First-principles data

1. CdAgPdHf (space group F-43m, no. 216): PET-OMat-S (machine-learned potential) shear modulus (VRH average) 20.85 GPa, E_VRH 59.01 GPa, c11 122.3 GPa, c12 112.9 GPa, c44 49.07 GPa, ν_VRH 0.415
2. ordered Sn0.25Si0.75 (space group P-3m1, no. 164): GGA-PBEsol shear modulus (VRH average) 41.55 GPa, E_VRH 104.9 GPa, c11 129.4 GPa, c12 52.60 GPa, c13 32.32 GPa, c33 168.1 GPa
3. CoHfP (space group P-62m, no. 189): MACE-MPA-0 (machine-learned potential) shear modulus (VRH average) 94.94 GPa, E_VRH 249.4 GPa, c11 308.1 GPa, c12 151.5 GPa, c13 182.7 GPa, c33 374.2 GPa
4. PdNi2ZnCd2 (space group I4mm): SevenNet-0 (machine-learned potential) shear modulus (VRH average) 22.15 GPa, E_VRH 62.72 GPa, Γ-point frequency of the computational cell's topmost phonon branch 210.2 cm-1, ΔE_mix vs. P4/mmm PdNi2Zn3 and P4/mmm PdNi2Cd3 15.81 meV/atom, ν_VRH 0.415, longitudinal wave speed cL in a polycrystal 4.019 km s⁻¹
5. HfPbO3 (space group P21/m, no. 11): PET-OMAD-S (machine-learned potential) shear modulus (VRH average) 47.30 GPa, E_VRH 118.5 GPa, ν_VRH 0.253, longitudinal wave speed cL in a polycrystal 3.829 km s⁻¹, transverse acoustic velocity vT in polycrystalline form 2.202 km s⁻¹, θD from the mean sound velocity 296.8 K
6. Ru2Sc3Si (space group P4/mmm, no. 123): PET-OMat-S (machine-learned potential) shear modulus (VRH average) 58.96 GPa, E_VRH 152.8 GPa, c11 200.4 GPa, c12 92.75 GPa, c13 84.22 GPa, c33 199.9 GPa
7. Cd6Te5Se (space group Cm, no. 8): PET-OMat-S (machine-learned potential) shear modulus (VRH average) 13.51 GPa, E_VRH 36.02 GPa, Γ-point frequency of the computational cell's topmost phonon branch 162.2 cm-1, ΔE_mix vs. R3m CdSe and R3m CdTe 6.790 meV/atom, ν_VRH 0.333, longitudinal wave speed cL in a polycrystal 3.142 km s⁻¹
8. CuScTe2 (space group R3m, no. 160): MACE-MPA-0 (machine-learned potential) shear modulus (VRH average) 22.24 GPa, E_VRH 58.49 GPa, c11 78.29 GPa, c12 31.02 GPa, c13 35.93 GPa, c33 123.1 GPa
9. Ga2In2BAs5 (space group I-4m2, no. 119): GGA-PBEsol shear modulus (VRH average) 35.53 GPa, E_VRH 91.12 GPa, c11 115.5 GPa, c12 37.48 GPa, c13 51.95 GPa, c33 114.9 GPa
10. Mn2SrBa2O8 (space group R-3m, no. 166): PET-OMat-S (machine-learned potential) shear modulus (VRH average) 27.93 GPa, E_VRH 73.82 GPa, c11 99.79 GPa, c12 49.09 GPa, c13 48.53 GPa, c33 133.6 GPa
11. Ru2HfP2 (space group I4/mmm, no. 139): PET-MAD-S 1.6 (machine-learned potential) shear modulus (VRH average) 92.18 GPa, E_VRH 240.3 GPa, c11 321.6 GPa, c12 121.5 GPa, c13 145.5 GPa, c33 376.6 GPa
12. IrPrSi (space group P4/nmm, no. 129): PET-OMat-S (machine-learned potential) shear modulus (VRH average) 62.21 GPa, E_VRH 144.1 GPa, c11 210.0 GPa, c12 61.01 GPa, c13 32.40 GPa, c33 67.39 GPa
13. IBrCl2 (space group P-1, no. 2): rVV10 shear modulus (VRH average) 6.14 GPa, E_VRH 16.14 GPa, ν_VRH 0.314
14. AuRhPt2Ba2B4 (space group C222, no. 21): PET-OMat-S (machine-learned potential) shear modulus (VRH average) 42.19 GPa, E_VRH 109.3 GPa, ν_VRH 0.295, longitudinal wave speed cL in a polycrystal 4.000 km s⁻¹, transverse acoustic velocity vT in polycrystalline form 2.156 km s⁻¹, θD from the mean sound velocity 271.2 K
15. MgPt4AgSb (space group P4/mmm): PET-OMat-S (machine-learned potential) shear modulus (VRH average) 52.13 GPa, E_VRH 139.6 GPa, c11 193.5 GPa, c12 121.6 GPa, c13 120.5 GPa, c33 188.0 GPa
16. InCu2BTe3Se (space group P1, no. 1): PET-MAD-S 1.6 (machine-learned potential) shear modulus (VRH average) 28.43 GPa, E_VRH 73.55 GPa, Γ-point frequency of the computational cell's topmost phonon branch 488.6 cm-1, ΔE_mix vs. I-4 Cu2InBSe4 and I-4 Cu2InBTe4 11.91 meV/atom, ν_VRH 0.294, longitudinal wave speed cL in a polycrystal 4.004 km s⁻¹
17. Zn4Cd3Te7 (space group R3m, no. 160): Stillinger-Weber (force field) shear modulus (VRH average) 20.59 GPa, E_VRH 54.19 GPa, c11 84.60 GPa, c12 37.25 GPa, c13 31.34 GPa, c33 74.77 GPa
18. Y3Sc5N8 (space group R-3m, no. 166): PET-MAD-S 1.6 (machine-learned potential) shear modulus (VRH average) 141.2 GPa, E_VRH 331.2 GPa, c11 349.1 GPa, c12 78.32 GPa, c13 72.04 GPa, c33 375.8 GPa
19. LaK2RbBr6 (space group R3, no. 146): N12 shear modulus (VRH average) 4.28 GPa, E_VRH 11.33 GPa, c11 17.53 GPa, c12 9.85 GPa, c13 7.62 GPa
20. Cu5Sc (space group F-43m, no. 216): MACE-MPA-0 (machine-learned potential) shear modulus (VRH average) 49.30 GPa, E_VRH 129.1 GPa, c11 165.7 GPa, c12 86.45 GPa, c44 57.06 GPa, ν_VRH 0.309
21. K2NiF4-type Ca2SiO4 (space group I4/mmm): GGA-PBEsol shear modulus (VRH average) 107.4 GPa, E_VRH 265.3 GPa, c11 284.0 GPa, c12 92.00 GPa, c13 110.0 GPa; vs measured: Ca2SiO4 (phase not stated): Young's modulus 140 GPa
22. AlBiO2S (space group P4mm, no. 99): SevenNet-l3i5 (machine-learned potential) shear modulus (VRH average) 43.75 GPa, E_VRH 114.6 GPa, c11 177.9 GPa, c12 115.1 GPa, c13 62.15 GPa, c33 117.0 GPa
23. orthorhombic FeS2: r2SCAN meta-GGA shear modulus (VRH average) 136.0 GPa, E_VRH 316.2 GPa, ν_VRH 0.163, longitudinal wave speed cL in a polycrystal 8.276 km s⁻¹, transverse acoustic velocity vT in polycrystalline form 5.252 km s⁻¹; vs measured: FeS2 (Pa-3): transverse speed of sound 5.01 km/s (from the shear modulus and density); FeS2 (pyrite, Pa-3): shear modulus 125.7 GPa (298 K, Voigt-Reuss-Hill average), Young's modulus 286.8 GPa (298 K, average value), Poisson's ratio 0.15, longitudinal speed of sound 8.1 km/s (isotropic polycrystalline average)
24. Be3Cd2STe4 (space group R3m, no. 160): PET-MAD-S 1.6+D3(BJ) (machine-learned potential) shear modulus (VRH average) 25.68 GPa, E_VRH 66.28 GPa, c11 87.63 GPa, c12 31.05 GPa, c13 31.28 GPa, c33 115.2 GPa
25. AlNi2Mg (space group P63/mmc, no. 194): MACE-MPA-0 (machine-learned potential) shear modulus (VRH average) 52.68 GPa, E_VRH 135.1 GPa, c11 191.7 GPa, c12 83.27 GPa, c13 62.72 GPa, c33 144.8 GPa
26. InGa3PBi3 (space group P3m1, no. 156): GGA-PBEsol shear modulus (VRH average) 19.21 GPa, E_VRH 50.31 GPa, c11 67.61 GPa, c12 33.38 GPa, c13 26.26 GPa, c33 90.80 GPa
27. Hg4CdS4Se (space group R3m, no. 160): PET-MAD-S 1.6 (machine-learned potential) shear modulus (VRH average) 13.01 GPa, E_VRH 36.05 GPa, c11 71.90 GPa, c12 47.20 GPa, c13 38.76 GPa, c33 81.15 GPa
28. Mg2CdHg2Te5 (space group R3m): GGA-PBEsol shear modulus (VRH average) 12.70 GPa, E_VRH 34.38 GPa, c11 58.83 GPa, c12 33.40 GPa, c13 26.66 GPa
29. SnMg4Sb (space group P4/mmm, no. 123): MACE-MPA-0 (machine-learned potential) shear modulus (VRH average) 10.92 GPa, E_VRH 30.04 GPa, c11 57.07 GPa, c12 32.18 GPa, c13 32.97 GPa, c33 52.54 GPa
30. GaCuMg2Se4 (space group I-42m, no. 121): PET-OMat-S (machine-learned potential) shear modulus (VRH average) 21.30 GPa, E_VRH 56.17 GPa, c11 68.96 GPa, c12 42.83 GPa, c13 42.41 GPa, c33 72.07 GPa
31. MgSnF6 (space group Fm-3m): GGA-PBEsol shear modulus (VRH average) 37.45 GPa, E_VRH 96.58 GPa, c11 186.8 GPa, c12 21.17 GPa, c44 20.59 GPa
32. Hf3Te2Se (space group R32, no. 155): GGA-PBEsol shear modulus (VRH average) 67.86 GPa, E_VRH 170.8 GPa, c11 166.1 GPa, c12 71.44 GPa, c13 98.37 GPa, c33 212.9 GPa